[r²SCAN] ScRhAl5 (space group P4/mmm, no. 123): heat of formation = -0.7 eV/atom
[phonons alone in r2SCAN, at 300 K] YCoBN (space group P4/nmm, no. 129): electron MFP at 300 K from r²SCAN = 22.0 nm
[r²SCAN] Zr2RhH2 (space group I4/mmm, no. 139): cell volume per atom = 13 Å³/atom
[r2SCAN+rVV10] BaTiS3 (space group P63mc, no. 186): cell volume per atom = 23 Å³/atom [observed: BaTiS3 (P63/mmc): volume 22.92 Å³/atom (diffraction)]
[PBEsol, from the optical spectrum] BaInSn4 (space group P6/mmm), wavelength: 800, thickness: 10: intraband plasma frequency = 6.39 eV
[r2SCAN+rVV10] TlBiS2 (space group R3m, no. 160): heat of formation = -0.5 eV/atom
[r²SCAN] Ba2LuTaO6 (space group Fm-3m, no. 225): density = 8.19 g/cm^3, energy relative to the most stable decomposition products = -100 meV atom⁻¹, crystal binding energy relative to isolated atoms = 6.83 eV/atom
[r²SCAN] LuInGa2O6 (space group P-1, no. 2): calculated energy band gap = 2.9 eV
[r²SCAN] CsPaF6 (space group R-3, no. 148): density = 5.13 g/cm^3, energy relative to the most stable decomposition products = -3 meV atom⁻¹, crystal binding energy relative to isolated atoms = 5.41 eV/atom
[r2SCAN+rVV10] BiPtSe (space group P213, no. 198): cell volume per atom = 23 Å³/atom
[r2SCAN+rVV10] RhTe6Cl3 (space group R-3c, no. 167): heat of formation = -0.5 eV/atom
[GGA-PBEsol] NaPtP (space group P-6m2, no. 187): density = 6.94 g/cm^3, DOS(E_F) = 0.45 per eV per atom
[r2SCAN+rVV10] Na2PdH4 (space group I4/mmm, no. 139): pressure coefficient of the mean refractive index = 20.80 10⁻³ per GPa, highest photoelastic stress coefficient = 18.8 per TPa, maximum acousto-optical figure of merit n⁶p²/(ρv³) for longitudinal sound waves = 12.18 10⁻¹⁵ s³/kg, maximum n⁷p²/(ρv) for Brillouin scattering = 280.5 10⁻⁹ m² s/kg
[r²SCAN] PtB2 (space group R-3m, no. 166): heat of formation = 0.3 eV/atom
[r2SCAN, of the electrons alone, at long wavelengths] RbIBrCl (space group Cm, no. 8): birefringence magnitude = 0.807, index of refraction = 1.913
[r2SCAN+rVV10] hexagonal antiperovskite Ba3SbN: cell volume per atom = 33 Å³/atom
[HSE] LaGeAsO6 (space group P312, no. 149): calculated energy band gap = 5.8 eV
[r²SCAN] LiRh6SiB3 (space group P-6m2, no. 187): density = 9.11 g/cm^3, energy relative to the most stable decomposition products = 158 meV atom⁻¹, crystal binding energy relative to isolated atoms = 5.64 eV/atom, DOS(E_F) = 0.53 per eV per atom
[r²SCAN] AuScO2 (space group P63/mmc, no. 194): magnetization M = 0.0 Bohr magnetons per atom
[r²SCAN] ThZn2C2 (space group P-3m1, no. 164): magnetization M = 0.0 Bohr magnetons per atom
[r2SCAN+rVV10 with independent particles and HSE06's gap, where absorption reaches 1 per μm] SnO (space group Cmcm, no. 63), gap: HSE06, wavelength: 589, thickness: 500 (remark: by direct transitions alone, 0.59 eV above the indirect gap): absorption onset (α = 1 μm⁻¹) = 2.58 eV
[HSE] Mn3SeS2 (space group Immm, no. 71): calculated min. direct gap = 2.73 eV
[r²SCAN] RbScOF2 (space group P4/mmm): ε_∞ = 2.99, minimum optical vibrational frequency = 131 cm⁻¹, max. Gamma-point phonon frequency (incl. LO/TO splitting) = 760 cm⁻¹, greatest of the three principal refractive indices = 1.93, largest principal component of the Born dynamical charge on scandium = 6.05 e
[r²SCAN] CaZn (space group Cmcm, no. 63), species: O2: exothermicity of the O2 uptake reaction = 12.78 eV per molecule, first-step gravimetric O2 capacity = 7.6 %